Computed values

compound; symmetry; case; observed; method; remark; result
LaCu2Sn2; P4/nmm; +3% uniaxial strain along [001]; unstrained LaCu2Sn2 (CaBe2Ge2 type, P4/nmm): a = 4.485, c = 10.523 Å; r2SCAN; -; "a-axis length 4.448 Å; unit-cell parameter c 10.96 Å; mass per unit volume 7.710 g/cc; average nearest-neighbour interatomic distance 2.773 Å; shortest center-to-vertex distance in the La coordination polyhedron 3.381 Å; maximum first-shell La–neighbour separation r_max 3.620 Å"
zinc-blende SiGe; F-43m; at 1 GPa; -; LDA; -; "a-axis length 5.475 Å; mass per unit volume 4.075 g/cc; average nearest-neighbour interatomic distance 2.371 Å; shortest center-to-vertex distance in the Si coordination polyhedron 2.371 Å; maximum first-shell Si–neighbour separation r_max 2.371 Å; volume change -1.114 %"
Ti2CSe2; I4/mmm; pressure: 6 GPa; -; PBE+D3(BJ); -; "a-axis length 4.056 Å; unit-cell parameter c 9.995 Å; mass per unit volume 5.365 g/cc; average nearest-neighbour interatomic distance 2.262 Å; average distance from the Se site to its 5 nearest neighbors 2.749 Å"
Ni3TeP3Cl3; R3; -1.6% uniaxial strain along [0001]; -; PBE+D3(BJ); -; "a-axis length 5.842 Å; unit-cell parameter c 19.77 Å; mass per unit volume 4.288 g/cc; average nearest-neighbour interatomic distance 2.255 Å; shortest center-to-vertex distance in the Ni coordination polyhedron 2.121 Å; maximum first-shell Ni–neighbour separation r_max 2.414 Å"
Sr3SmV2O9; P63/mmc; -; -; PBE+U; -; "a-axis length 5.750 Å; unit-cell parameter c 14.96 Å"
ordered Sn0.5Ge0.25Si0.25; Pmm2; ε_biax = +1% in the (001) plane; -; LDA; -; "a-axis length 4.234 Å; unit-cell edge length b 4.287 Å; unit-cell parameter c 5.973 Å; mass per unit volume 5.179 g/cc; average nearest-neighbour interatomic distance 2.538 Å; shortest center-to-vertex distance in the Sn coordination polyhedron 2.585 Å"
NiSrPO5; C2; -; -; PBE+U; -; "a-axis length 12.45 Å; unit-cell edge length b 7.197 Å; unit-cell parameter c 7.279 Å; conventional unit cell angle β 90.00 °"
NbTaO5; P1; -; -; PBEsol; doubtful: the cell's symmetry or starting geometry may have kept it from a lower structure; "a-axis length 3.840 Å; unit-cell edge length b 3.856 Å; unit-cell parameter c 6.775 Å; mass per unit volume 6.095 g/cc; average nearest-neighbour interatomic distance 1.923 Å"
wurtzite GaAs; P63mc; +1.2% biaxial strain in the (0001) plane; "unstrained GaAs (P63mc): a = 3.989, c = 6.564 Å (powder); unstrained GaAs (sphalerite, F-43m): density = 5.318 g/cm³"; PBE; -; "a-axis length 4.098 Å; unit-cell parameter c 6.646 Å; mass per unit volume 4.969 g/cc; average nearest-neighbour interatomic distance 2.500 Å; shortest center-to-vertex distance in the Ga coordination polyhedron 2.500 Å; maximum first-shell Ga–neighbour separation r_max 2.505 Å"
WSnO5; I4mm; pressure: 6 GPa; -; PBE; -; "a-axis length 5.314 Å; unit-cell parameter c 8.965 Å; mass per unit volume 5.019 g/cc; average nearest-neighbour interatomic distance 1.851 Å; shortest center-to-vertex distance in the Sn coordination polyhedron 1.970 Å; maximum first-shell Sn–neighbour separation r_max 1.983 Å"
MoW2ZrN4; P2/m; -; -; PBEsol; -; "a-axis length 4.988 Å; unit-cell edge length b 2.885 Å; unit-cell parameter c 5.766 Å; mass per unit volume 12.23 g/cc; average nearest-neighbour interatomic distance 2.171 Å; conventional unit cell angle β 90.12 °"
Zn5MgO6; P-3m1; -1% strain applied along the [11-20] axis; -; PBE; -; "a-axis length 3.060 Å; unit-cell parameter c 15.00 Å; mass per unit volume 6.150 g/cc; average nearest-neighbour interatomic distance 2.147 Å; shortest center-to-vertex distance in the O coordination polyhedron 2.119 Å; maximum first-shell O–neighbour separation r_max 2.197 Å"
NaBr2F; P4/mmm; at 0.5 GPa; -; LDA; -; "a-axis length 3.456 Å; unit-cell parameter c 7.173 Å; mass per unit volume 3.912 g/cc; average nearest-neighbour interatomic distance 2.382 Å; shortest center-to-vertex distance in the Br coordination polyhedron 2.333 Å; maximum first-shell Br–neighbour separation r_max 2.420 Å"
TiZr2HfN4; P2/m; ε_biax = +2.4% in the (001) plane; -; r2SCAN; -; "a-axis length 5.617 Å; unit-cell edge length b 3.254 Å; unit-cell parameter c 5.440 Å; mass per unit volume 8.276 g/cc; average nearest-neighbour interatomic distance 2.251 Å; shortest center-to-vertex distance in the N coordination polyhedron 2.233 Å"
ZnCdMg2O4; P3m1; ε_biax = +2% in the (11-20) plane; -; PBEsol; -; "a-axis length 3.356 Å; unit-cell parameter c 10.97 Å; mass per unit volume 4.603 g/cc; average nearest-neighbour interatomic distance 2.006 Å; shortest center-to-vertex distance in the O coordination polyhedron 1.970 Å; maximum first-shell O–neighbour separation r_max 2.220 Å"
Ni4YYb3Sb4; P-43m; pressure: 12 GPa; -; PBEsol; -; "a-axis length 6.053 Å; mass per unit volume 9.957 g/cc; average nearest-neighbour interatomic distance 2.619 Å; average distance from the Yb site to its 4 nearest neighbors 2.623 Å"
NiAs2O6; P-31m; +1% biaxial strain in the (0001) plane; unstrained NiAs2O6 (P-31m): a = 4.758, c = 4.435 Å (neutron powder diffraction); PBE; -; "a-axis length 4.904 Å; unit-cell parameter c 4.455 Å; mass per unit volume 5.450 g/cc; average nearest-neighbour interatomic distance 1.905 Å; shortest center-to-vertex distance in the O coordination polyhedron 1.875 Å; maximum first-shell O–neighbour separation r_max 1.875 Å"
Si2GeO6; C222; -; -; PBEsol; -; "a-axis length 5.143 Å; unit-cell edge length b 9.048 Å; unit-cell parameter c 5.670 Å; mass per unit volume 2.830 g/cc; average nearest-neighbour interatomic distance 1.630 Å; shortest center-to-vertex distance in the Ge coordination polyhedron 1.731 Å"
WNbSe2Te2; P3m1; -; -; rev-vdW-DF2; -; "a-axis length 3.484 Å; unit-cell parameter c 13.53 Å; mass per unit volume 8.056 g/cc; average nearest-neighbour interatomic distance 2.644 Å; shortest center-to-vertex distance in the W coordination polyhedron 2.572 Å; maximum first-shell W–neighbour separation r_max 2.739 Å"
TaVC2; R-3m; -; -; PBE; -; "a-axis length 3.078 Å; unit-cell parameter c 14.88 Å; mass per unit volume 10.44 g/cc; average nearest-neighbour interatomic distance 2.150 Å"
W3TaS8; Pmm2; ε_biax = -2% in the (010) plane; -; r2SCAN+D3(BJ); -; "a-axis length 3.146 Å; unit-cell edge length b 12.34 Å; unit-cell parameter c 5.454 Å; mass per unit volume 7.754 g/cc; average nearest-neighbour interatomic distance 2.401 Å; shortest center-to-vertex distance in the S coordination polyhedron 2.398 Å"
SnGeSi; Cm; ε_biax = +2.4% in the (100) plane; -; PBE; -; "a-axis length 15.48 Å; unit-cell edge length b 4.266 Å; unit-cell parameter c 10.32 Å; mass per unit volume 4.462 g/cc; average nearest-neighbour interatomic distance 2.540 Å; shortest center-to-vertex distance in the Sn coordination polyhedron 2.601 Å"
TiZrBa2O6; P4/mmm; -; -; PBE; -; "a-axis length 5.823 Å; unit-cell parameter c 4.154 Å; mass per unit volume 6.009 g/cc; average nearest-neighbour interatomic distance 2.203 Å; closest interatomic contact involving titanium 1.995 Å"
CoNi3Ge2Si2; Pmm2; -; -; r2SCAN; doubtful: the k-mesh, or the interpolation on it, may be too coarse; "a-axis length 3.092 Å; unit-cell edge length b 3.283 Å"
Mn9SmMg2; P63/mmc; -; -; PBE; -; "a-axis length 5.110 Å; unit-cell parameter c 15.63 Å"
ordered In0.5Ga0.5As; Cm; -0.8% strain applied along the [010] axis; -; PBEsol; -; "a-axis length 13.77 Å; unit-cell edge length b 4.115 Å; unit-cell parameter c 7.233 Å; mass per unit volume 5.498 g/cc; average nearest-neighbour interatomic distance 2.496 Å; shortest center-to-vertex distance in the As coordination polyhedron 2.448 Å"
ZrWSeTe3; P3m1; -; -; rev-vdW-DF2; -; "a-axis length 3.657 Å; unit-cell parameter c 13.73 Å; mass per unit volume 7.693 g/cc; average nearest-neighbour interatomic distance 2.754 Å; shortest center-to-vertex distance in the Te coordination polyhedron 2.758 Å; maximum first-shell Te–neighbour separation r_max 2.911 Å"
ordered Al1.5In0.5O3; R3; -; -; PBE; -; "a-axis length 5.005 Å; unit-cell parameter c 13.46 Å; mass per unit volume 4.976 g/cc; average nearest-neighbour interatomic distance 1.912 Å"
InAlNa2Si4O12; C2; -; -; PBE; -; "a-axis length 9.807 Å; unit-cell edge length b 8.943 Å; unit-cell parameter c 5.390 Å; mass per unit volume 3.635 g/cc; average nearest-neighbour interatomic distance 1.746 Å; conventional unit cell angle β 108.0 °"
Ni6MnO8; R-3m; -; -; PBE; -; "a-axis length 5.895 Å; unit-cell parameter c 14.37 Å; mass per unit volume 6.165 g/cc; average nearest-neighbour interatomic distance 2.000 Å"
InYN2; P-3m1; pressure: 6 GPa; -; PBEsol; -; "a-axis length 3.345 Å; unit-cell parameter c 16.10 Å; mass per unit volume 7.398 g/cc; average nearest-neighbour interatomic distance 2.347 Å; shortest center-to-vertex distance in the In coordination polyhedron 2.331 Å; maximum first-shell In–neighbour separation r_max 2.333 Å"
TiNbPb2O6; P4/mmm; +1% strain applied along the [110] axis; -; PBE; -; "a-axis length 4.041 Å; unit-cell parameter c 8.042 Å; mass per unit volume 8.236 g/cc; average nearest-neighbour interatomic distance 2.159 Å; shortest center-to-vertex distance in the O coordination polyhedron 1.998 Å; maximum first-shell O–neighbour separation r_max 2.023 Å"